DD-r2SCANH predicts that MgY₂HfO₆ (R3) has a calculated min. direct gap of 7.497 eV and a median optical excitation energy of 11.93 eV.
rVV10 predicts that C₁₀H₆Tl₂F₄N₄ (C2/m) (at 1 GPa) (remark: without LO-TO splitting) has a highest optical phonon frequency at Γ of 3214 cm⁻¹.
DFT-PBEsol gives In₂ScAl₅N₈ (Cm) a frequency of the lowest Γ-point optical mode (negative values denote imaginary frequencies) of 93.27 cm⁻¹, an average electronic part of the relative permittivity of 5.609 and a directionally averaged long-wavelength refractive index of 2.368.
PET-OMat-S (machine-learned potential) gives Ni3Al (I4/mmm) an incompressibility of 181 GPa. Measurements on Ni3Al (L1_2, Pm-3m) find a bulk modulus of 173.9 GPa.
DFT (LDA) gives ZrS (P4/nmm) (-3% (110) biaxial strain) a calculated E_gap of 0.00 eV. When unstrained ZrS (NaCl type, Fm-3m) is measured, the band gap is 0 eV (a metal, no gap).
PET-OMat-S (machine-learned potential) gives RbBiV₂O₆ (I4̄2m) a frequency of the lowest Γ-point optical mode (negative values denote imaginary frequencies) of -621.4 cm⁻¹.
HSE06+D3 predicts that C₁₀H₁₀O₄S₂ (P1̄) has a unit-cell parameter a of 5.505 Å, a b lattice parameter of 6.822 Å, a c-axis length of 7.563 Å, a crystallographic density Dx of 1.645 g/cm^3 and a mean nearest-neighbour distance of 1.172 Å. Experiment gives it a = 5.563, b = 6.931, c = 7.617 Å (single crystal, 296 K, single-crystal X-ray diffraction, on the paper's own axes).
DFT (LDA) gives Cd₂Cu₂PAs (P6̄m2) a mean atomic volume of 16.8 Å³/atom.
DFT-r2SCAN gives Sr₂InBi₅ (I4/mmm) (initial structure: Fmmm) a crystallographic density Dx of 8.699 g/cm^3, a mean nearest-neighbour distance of 3.552 Å, a unit-cell parameter a of 7.142 Å, a c-axis length of 9.990 Å and a shortest distance between bismuth and a neighbouring atom of 3.552 Å.
PBEsol+DMFT predicts that PdTa₂O₆ (P4̄2₁m) has a largest local d moment surviving at long times in the paramagnet of 1.645 μB and a largest instantaneous d-electron local moment of 1.754 μB.
DFT-HSE06 gives scheelite GdAsO₄ a calculated E_gap of 6.10 eV.
DFT-r2SCAN predicts that Ag2AuCu5 (Amm2) (at 10 GPa) has a mean atomic volume of 13.0 Å³/atom.
DFT-HSE06 predicts that Cd₂Zn₄Se₃Te₃ (P3m1) has a calculated min. direct gap of 0.933 eV.
DD-RSH-CAM gives C4H7N3Se2 (P21/c) (remark: doubtful: the cells may differ in a second way, such as a distortion that only some of them made, so their differences needn't come from the stated change) a calculated min. direct gap of 3.042 eV.
rev-vdW-DF2 gives Nb2CSe2 (R-3m) (-2% biaxial strain in the (0001) plane) a mean atomic volume of 16.9 Å³/atom.
DFT-r2SCAN gives ScNb₂Al₄ (I4/mmm) a mean atomic volume of 17.8 Å³/atom.
MACE-MPA-0 (machine-learned potential) predicts that Sr₂Ge₃Se₈ (C2/m) (remark: doubtful: it relaxed to a cell whose proportions differ from the given one's by over 8%; without LO-TO splitting) has a highest optical phonon frequency at Γ of 195 cm⁻¹.
LAK predicts that Bi₂O₂Se (I4/mmm) ([100] axis strained uniaxially by -1.5%) (remark: doubtful: the result may have an error that comes from the set-up or the analysis) has an average electron effective mass of 0.20 mₑ. Experimentally, unstrained Bi2O2Se (I4/mmm) has an electron mass of 0.37 m_e (along c).
M06-SX predicts that V₂Sn₃Se₁₀ (P3̄m1) (at 8 GPa) has a calculated E_gap of 0.00 eV.
DFT (LDA) gives Ni₁₂In₃Sn (P4/mmm) a near-Fermi-level density of states (DOS, window half-width ≈ 0.4 eV) of 1.210 states/eV per atom, a spin polarization ratio near the Fermi energy of -18.89 % and a largest atomic spin magnetic moment of 0.219 μB.
mBEEF gives AgInSn (C2/m) a near-Fermi-level density of states (DOS, window half-width ≈ 0.2 eV) of 0.442 states/eV per atom.
DFT-HSE06 predicts that BaZn2As2 (P-3m1) (+2% biaxial strain in the (0001) plane, other dimensions held) has a photon energy at which the absorption coefficient reaches 10 μm⁻¹ of 1.848 eV, a reflectivity R(λ = 589 nm) of 40.93 %, a refractive index at 589 nm of 4.298, an optical constant k at λ = 589 nm of 1.017, a refractive index at 193 nm of 1.290 and an optical constant k at λ = 193 nm of 2.346.
DFT-PBEsol gives HfTiAsSb (P3m1) (ordered, space group P3m1, 12% unlike pairs) a near-Fermi-level density of states (DOS, window half-width ≈ 0.4 eV) of 0.554 states/eV per atom and a total-energy difference E − E(ordered P63mc) of -64.83 meV/atom.
HSE06+D3 gives Ge2S3H2 (R-3) (at 3 GPa) a calculated min. direct gap of 3.443 eV.
rVV10 gives PbSnS₂ (Amm2) an average electron effective mass of 0.24 mₑ.
DFT-r2SCAN predicts that BaFeSO6 (P312) has a shear modulus (VRH average) of 57.30 GPa, an aggregate Young's modulus Y (VRH) of 149.4 GPa, a stiffness matrix element C11 of 262.3 GPa, a stiffness matrix element C12 of 108.0 GPa, a stiffness matrix element C13 of 62.21 GPa and a stiffness matrix element C33 of 182.0 GPa.
r2SCAN+rVV10 predicts that Pb3Cd2S5 (I4/mmm) (+0.75% biaxial strain in the (100) plane) has a calculated min. direct gap of 0.901 eV.
DFT-PBEsol gives BaAgSn₆ (P4/mmm) a mean atomic volume of 29.4 Å³/atom.
DD-r2SCANH predicts that Rb3K2CuAsP (R-3m) (R-3m order with 100% unlike pairs) has a calculated E_gap of 2.03 eV.
BEEF-vdW predicts that hexagonal Co₂Ge (P6₃/mmc) has a ΔHf of -0.05 eV atom⁻¹.
PBE0 gives CuZnHgBTe4 (I-4) a calculated E_gap of 1.71 eV.
DFT-PBEsol gives GePb₈C₃ (P3m1) a mean atomic volume of 25.3 Å³/atom.